DFT results

Task: estimate the HISS result for YTaN2O in Pmc21.
Answer: calculated E_g (direct) 3.263 eV and hole effective mass (harmonic mean over directions) 1.258 m_0
When YTaN2O (alloy, Pnma) is measured, the band gap is 2.1 eV (diffuse reflectance).

Q: What does SCAN+rVV10 give for a neutral selenium-on-sulfur antisite defect (Se_S) (site 5 of 6) in HfSn3S6Se2 in P3m1, trigonal (36-atom cell, from the pure elements) (remark: doubtful: it includes the strain energy of another functional's geometry)?
A: The E_f is 0.51 eV.

Task: estimate the HSE06 hybrid DFT result for boron-site phosphorus (P_B) in dicobalt boride in I4/mcm, tetragonal (25% P).
Answer: density of electronic states g(E) within roughly 0.4 eV on either side of the Fermi level 0.255 states/eV per atom, spin polarization near the Fermi level -13.43 %, net spin magnetisation per cell 12.65 μ_B and highest spin moment of any atom 1.725 μ_B

Q: What does r²SCAN-L give for IrAl5 in I4/mcm, tetragonal?
A: The density of electronic states g(E) within roughly 0.4 eV on either side of the Fermi level is 0.300 states/eV per atom.

Task: estimate the optB88-vdW result for gold-site germanium (Ge_Au) in L12 AuCu3 (1 in 8).
Answer: density of electronic states g(E) within roughly 0.4 eV on either side of the Fermi level 0.296 states/eV per atom

Q: What does DFT (PBEsol) give for tellurium-site bromine (Br_Te) in Pd2Te3 in R-3c, rhombohedral (1 in 18)?
A: The substitution energy E_sub is 0.02 eV.

Q: What does r2SCAN meta-GGA give for tin-site indium (In_Sn) (5-fold site) in CaRhIrSn2 in P4/nmm, tetragonal (25% In)?
A: The unit cell dimension a is 4.529 Å, the lattice constant c is 10.59 Å, the average bond length at the dopant site (5 nearest neighbors) is 2.637 Å and the lattice volume change on a per-atom basis is 0.852 %.

Task: estimate the r2SCAN meta-GGA result for N substituting for O in Sn2OF5 in C2/m (1 in 4).
Answer: net spin magnetisation per cell 1 μ_B and highest spin moment of any atom 0.172 μ_B

Task: estimate the r2SCAN meta-GGA result for Y4HfC5 in I4/m, tetragonal.
Answer: formation energy from the elements -0.36 eV/atom

Task: estimate the HSE06 hybrid DFT result for strontium-site lanthanum (La_Sr) (site 1 of 2) in Sr2CrN3 in P-1, triclinic (1 in 12) (remark: doubtful: it includes the strain energy of another functional's geometry).
Answer: substitution energy E_sub -0.36 eV

Q: What does HSE06 hybrid DFT give for ZrNH(110) in F-43m, cubic (5.3 Å film)?
A: The electron affinity is 3.10 eV.

Q: What does r2SCAN meta-GGA give for titanium-site gallium (Ga_Ti) in TiCr2 in Fd-3m, cubic (1 in 8)?
A: The density of electronic states g(E) within roughly 0.4 eV on either side of the Fermi level is 0.704 states/eV per atom.